According to vdW-DF3-opt2, the (001) surface of BiBrCl6 (C2) has a valence band maximum below the vacuum level of 7.62 eV. According to r2SCAN, ScNi (Pnma) (no spin) has a volume per atom of 16.3 A^3/atom. Experiment gives ScNi (Pm-3m) a volume of 15.94 Å³/atom (diffraction). At the band alignment (HSE06, as a correction to r²SCAN+rVV10) level, a (101)-oriented surface of LiSbClF5 (P1) (against: InP) shows an E_CBM − E_CBM(InP) at the HSE06 level of -0.77 eV, a HSE06 hole injection barrier from InP of 4.62 eV and a HSE06 limiting barrier height for carriers from InP of -0.77 eV. According to r²SCAN+rVV10, a (10-12)-oriented surface of Sr3SbBO3 (P63/mmc) has a surface formation energy of 0.99 J/m2. According to HSE06, defect chalcopyrite zinc aluminum selenide has a calculated direct gap Eg^dir of 3.30 eV. Measurements on it find a band gap of 3.52 eV (13 K, optical energy gap). At the r²SCAN+rVV10 level, PbMgI4 (P-3m1) shows a calculated density of 5.38 g/cc, a decomposition energy (negative if stable) of 21 meV atom⁻¹ and a cohesive energy of the solid of 2.74 eV atom⁻¹. According to r2SCAN, wolframite-type gallium tantalate has a net spin moment of 0.00 μB/atom. According to r²SCAN+rVV10, WUO6 (P-1) has a formation energy from the elements of -2.75 eV atom⁻¹. According to r2SCAN, a (103)-oriented surface of NiBaGe (Pnma) (nonmagnetic calculation) has a surface formation energy of 0.74 J/m2. According to r2SCAN, LaPb2 (I41/amd) has a formation energy from the elements of -0.66 eV atom⁻¹. Experiment gives LaPb2 (phase not stated) a formation enthalpy of -180.8 kJ/mol, or -0.6246 eV/atom (direct isoperibol calorimetry). At the r²SCAN level, CoSi2 on Si, type B, Cu first, doped to 3 × 10²⁰ cm⁻³ shows a Fermi level depth in the slab's bands of 0.00 eV, a log10 of the n-type contact resistance-area product of -9.06 Ω cm² and a log10 of the p-type contact resistance-area product of -8.67 Ω cm². According to r²SCAN+rVV10, the (001) surface of Hf2P3Se (P4/nmm) has a surface formation energy of 0.22 J/m2. According to learned potential, on a structure that it relaxed and DFT didn't, the (102) surface of LaCuAs2 (P4/nmm) has a ΔE_ads of H* (MLFF energy, MLFF-optimised geometry) of -0.04 eV, an E_ads(CH3) from MLIP relaxation of 0.54 eV and a ΔE_ads(H) − ΔE_ads(CH3) (MLIP energies, MLIP-relaxed geometry) of -0.58 eV. According to r2SCAN, IrMnSr2Si2 (P-4m2) has a formation energy from the elements of -0.61 eV atom⁻¹. At the PBEsol level, Si: silicon with 2 C, 1 N and 1 H added, and 1 Si removed, structure 5289f4 shows an energy difference ΔE with respect to the starting configuration of 0.54 eV. According to r²SCAN hyperfine tensors in a cluster-correlation expansion (single nuclei), the NV defect (q = −1) in 3C-SiC with strain components of +1%, +1% and 0% and isotopic fractions of 1% carbon-13 and 3.5% silicon-29 has a spin dephasing time T2* of 0.580 µs. At the r²SCAN+rVV10 level, Li3Sc4Po8 (P-3m1) shows a net spin moment of 0.00 μB/atom. At the r2SCAN level, Ti4N5 (C2/m) shows a calculated density of 4.67 g/cc, a cohesive energy of the solid of 6.48 eV atom⁻¹ and a DOS at EF of 0.215 per eV per atom. According to r2SCAN, a (331)-oriented surface of InZrPt2 (Fm-3m) has a surface formation energy of 1.34 J/m2. At the r²SCAN+rVV10 level, Th2LiTe3 (R3m) shows a net spin moment of 0.00 μB/atom. At the r²SCAN+rVV10 level, YBaLiTe3 (Cmcm) shows a formation energy from the elements of -1.75 eV atom⁻¹. At the LDA level, TaN on 1.8 nm HfO2 and 0.7 nm SiO2, cap plane with 1 Al and 1 Sc, oxygen plane with 3 vacant, contact plane with 4 vacant shows a gate threshold voltage of 0.457 V, a log₁₀ of the gate current density Jg of -4.69 A/cm², an EWF of 4.66 eV and a work of separation (WoS) of 6.82 J/m2. According to HSE06 defect energies in mass action, the 4H polytype of SiC containing 10^20.1 Al dopant atoms/cm³ after growth at 2200 °C with anion share 1 has a log₁₀ of the hole density in cm⁻³ of 19.06, a log10 of the compensating charge concentration in cm⁻³ of 16.98 and a supersaturation in energy terms of -0.189 eV. At the r2SCAN level, La2N (R-3m) shows a largest atom-resolved magnetic moment of 0.09 Bohr magnetons, a saturation magnetization of 0.11 T, a magnitude of the spin polarization at the Fermi level of 28 % and an energy by which FM order is favored over the best competing order of 39.4 meV per magnetic atom.